First-principles data

MgZrRh (No. 62) | HISS | mean density of states in a window of roughly ±0.4 eV centred on E_F 0.472 states/eV per atom
Ti₆Rh₇Al₁₆ (No. 225) | SOGGA | mean density of states in a window of roughly ±0.4 eV centred on E_F 0.573 states/eV per atom
LaPt₃Sb (No. 107), Vac_Pt⁰ center (9-fold site), simulation box of 25 atoms | r2SCAN meta-GGA | mean density of states in a window of roughly ±0.4 eV centred on E_F 0.542 states/eV per atom
Sc₃In₂Al (No. 123), Vac_Al⁰ center, simulation box of 24 atoms | TM | mean density of states in a window of roughly ±0.4 eV centred on E_F 0.861 states/eV per atom
MnAu₇ (No. 139), Vac_Au⁰ center (site 2 of 3), simulation box of 32 atoms | r2SCAN meta-GGA | mean density of states in a window of roughly ±0.4 eV centred on E_F 0.325 states/eV per atom | total spin magnetic moment of the cell 0.045 μ_B | maximum atom-resolved spin moment 4.325 μ_B
Cu₂HfP₂ (No. 12) | HSE06 hybrid DFT | mean density of states in a window of roughly ±0.4 eV centred on E_F 0.087 states/eV per atom
InBi₃S₂SeTe₃ (No. 44) | SOGGA | mean density of states in a window of roughly ±0.4 eV centred on E_F 0.501 states/eV per atom
V₃Cr₃W₂ (No. 5) | TM | mean density of states in a window of roughly ±0.4 eV centred on E_F 0.749 states/eV per atom
V₆GaNi (No. 200) | v2-sregTM | mean density of states in a window of roughly ±0.4 eV centred on E_F 1.261 states/eV per atom | DOS spin polarization near E_F 8.88 % | maximum atom-resolved spin moment 0.274 μ_B
rhombohedral antimony, Au_Sb center, Au doping level: 3.12% | TM | mean density of states in a window of roughly ±0.4 eV centred on E_F 0.301 states/eV per atom
Pt2NiGa (P4/mmm) | HSE12 | mean density of states in a window of roughly ±0.4 eV centred on E_F 0.567 states/eV per atom
cubic strontium manganite | r2SCAN meta-GGA | mean density of states in a window of roughly ±0.4 eV centred on E_F 0.202 states/eV per atom | DOS spin polarization near E_F 14.47 % | maximum atom-resolved spin moment 2.572 μ_B [measured: ordered moment 2.6 μB (for Mn, 77 K, neutron diffraction)]
ScHf2Zn3 (P4/mmm) | r2SCAN meta-GGA | mean density of states in a window of roughly ±0.4 eV centred on E_F 0.610 states/eV per atom
HgGeSe (No. 156), Cd_Hg center, 1 out of 9 | optB88-vdW | mean density of states in a window of roughly ±0.4 eV centred on E_F 0.201 states/eV per atom
Cu₃SbS₄ (No. 31), Cr_Sb center, 1 out of 4 | HSE06 hybrid DFT | mean density of states in a window of roughly ±0.4 eV centred on E_F 0.262 states/eV per atom | DOS spin polarization near E_F 23.79 % | total spin magnetic moment of the cell 1.331 μ_B | maximum atom-resolved spin moment 2.444 μ_B
Fe₂RhPd (No. 123), Rh_Fe⁰ center, simulation box of 32 atoms | r2SCAN meta-GGA | mean density of states in a window of roughly ±0.4 eV centred on E_F 0.638 states/eV per atom | DOS spin polarization near E_F 0.68 % | total spin magnetic moment of the cell 3.18 μ_B | maximum atom-resolved spin moment 3.449 μ_B